Simulation summary

DFT (LDA) gives InSnTe2 [P4/mmm] (-1% biaxial strain in the (001) plane) (remark: doubtful) a near-Fermi-level density of states (DOS, window half-width ≈ 0.2 eV) of 0.396 states/eV per atom.
PET-MAD-S 1.6 (machine-learned potential) predicts that β-TaNO [P21/c] (+1.5% uniaxial strain along [100], other dimensions held) has a ΔE vs. the undeformed cell of 3.375 meV per atom and a longitudinal stress in uniaxial tension (+) or compression (−) of 6.675 GPa.
DFT (r2SCAN) predicts that Au₄PF [P4̄3m, no. 215] has a calculated band-gap energy of 0.79 eV.
SevenNet-l3i5 (machine-learned potential) gives Au₇Cu₃ [C2, no. 5] a shear modulus (VRH average) of 22.97 GPa and a Young's modulus (Voigt–Reuss–Hill average) of 65.19 GPa.
DFT (LDA) predicts that ScBa2TaO6 [P4/mmm] (P4/mmm order with 67% unlike pairs) (remark: doubtful: it includes the strain energy of another functional's geometry) has a relative energy vs. Pmm2 ordering of -35.77 meV per atom.
DFT (r2SCAN) gives InB₃P₂Sb₂ [R3m, no. 160] (remark: doubtful: the gap is so narrow that the bands may be inverted) a CBM effective mass of 0.18 mₑ.
DFT (r2SCAN) gives MnCoNi₆ [Pmm2, no. 25] (+2% uniaxial strain along [010]) a near-Fermi-level density of states (DOS, window half-width ≈ 0.2 eV) of 0.886 states/eV per atom, a spin polarization ratio near the Fermi energy of -70.82 % and a maximum local spin moment of 3.558 μ_B.
Measurements on MgZn2O3 (alloy, P63mc) find a band gap of 3.99 eV (film, optical transmission). HSE06@PBE gives MgZn₂O₃ [P3m1, no. 156] a calculated smallest direct gap of 3.089 eV.